| compound | space group | system | method | remark | result | measured |
|---|---|---|---|---|---|---|
| strontium aluminum niobate | P4/mmm | - | PBEsol | doubtful | directionally averaged hole effective mass (harmonic mean) 1.347 m0 | - |
| Pd2Ni2SiGe3 | Pm | (001)-plane biaxial strain: +2% | MACE-MPA-0 (machine-learned potential) | - | volume per atom 14.9 Å³ per atom | - |
| SnGeSc2Te5 | R3m | - | rSCAN | - | density of electronic states g(E) within roughly 0.2 eV on either side of the Fermi level 0.198 states/eV per atom | - |
| silver monoiodide-IV | - | (001)-plane biaxial strain: +1.5% | PBE+D3(BJ) | without LO-TO splitting | top zone-centre optical mode 120 cm-1 | AgI (P63mc): highest zone-centre phonon = 112 cm⁻¹ (nanostructure, Raman scattering) |
| Pd2GeSi | P21 | - | rev-vdW-DF2 | doubtful: it includes the strain energy of another functional's geometry | ΔE_f -0.37 eV atom⁻¹ | - |
| InSbTe3 | P-1 | - | SCAN | - | density of electronic states g(E) within roughly 0.4 eV on either side of the Fermi level 0.267 states/eV per atom | - |
| sodium nitrite | Imm2 | - | MACE-MPA-0+D3(BJ) (machine-learned potential) | - | volume per atom 13.3 Å³ per atom | volume = 13.92 Å³/atom (diffraction) |
| Sc5AlN6 | C2/m | - | PBE | - | shortest N–X distance (X in the first shell) 2.150 angstrom; longest center-to-vertex distance in the N coordination polyhedron 2.271 angstrom | - |
| W3MoS6Se2 | P3m1 | uniaxial [11-20] strain of +3% | LDA | - | conduction-band effective mass 0.62 m0 | - |
| In3GaP4 | P-4m2 | (001)-plane biaxial strain: +0.8% | PBE | - | strain energy per atom 0.889 meV/atom; ⟨σ_∥⟩ (tension positive) 0.724 GPa | - |
| Al3PAs2 | P3m1 | - | PBEsol | without LO-TO splitting | top zone-centre optical mode 426 cm-1 | - |
| SnTiS4 | P3m1 | on the lattice of SnGeS4 | PBE | - | directionally averaged hole effective mass (harmonic mean) 0.231 m0 | - |
| InScO3 | R3c | at 20 GPa | PBE | - | conduction-band effective mass 0.43 m0 | - |
| zinc(II) sulfate | F-43m | at 3 GPa | HSE06@PBE | - | calculated minimum direct band gap 6.560 eV | - |
| HfZrSi2O8 | Pm | using the HfZrTi2O8 cell parameters | PBE | - | directionally averaged hole effective mass (harmonic mean) 2.226 m0 | - |
| TiMoCo | Ima2 | (100)-plane biaxial strain: +2.4% | RPBE | - | density of electronic states g(E) within roughly 0.2 eV on either side of the Fermi level 1.088 states/eV per atom | - |
| Cd2ZnBr6 | P-3m1 | - | PBE+D3(BJ) | - | crystal density 5.114 g/cm³; mean nearest-neighbor separation 2.744 angstrom; a 3.907 angstrom; unit-cell edge length c 18.91 angstrom; average distance from the Br site to its 3 nearest neighbors 2.744 angstrom | - |
| CdZnSe2 | P3m1 | - | r2SCAN | - | C33 108.7 GPa; C44 17.23 GPa; Poisson's ratio (Voigt–Reuss–Hill average) 0.340; longitudinal sound speed in the polycrystalline material 3.921 km/s; aggregate shear-wave velocity V_S 1.933 km/s; elastic-constant Debye temperature T_D 219.2 K | - |
| chalcopyrite magnesium silicon diphosphide | - | uniaxial [001] strain of -1.6% | MACE-MPA-0 (machine-learned potential) | - | volume per atom 21.1 Å³ per atom | unstrained MgSiP2 (I-42d): volume = 20.65 Å³/atom (diffraction) |
| defect stannite zinc indium selenide | - | - | MACE-MPA-0 (machine-learned potential) | - | volume per atom 28.8 Å³ per atom | ZnIn2Se4 (I-4): volume = 26.60 Å³/atom (diffraction) |
| Na2AuP | Cmcm | - | PBE+D3(BJ) | - | volume per atom 20.8 Å³ per atom | - |
| Sc3Nb3Bi2 | Amm2 | at 2 GPa | PBEsol | - | density of electronic states g(E) within roughly 0.2 eV on either side of the Fermi level 0.903 states/eV per atom | - |
| rock-salt CaO | Fm-3m | +1% biaxial strain in the (001) plane | PBE | - | volume per atom 14.4 Å³ per atom | unstrained CaO (Fm-3m): volume = 13.92 Å³/atom (298 K, diffraction) |
| WMo3N4 | C2/m | - | PET-OMat-S (machine-learned potential) | - | volume per atom 10.1 Å³ per atom | - |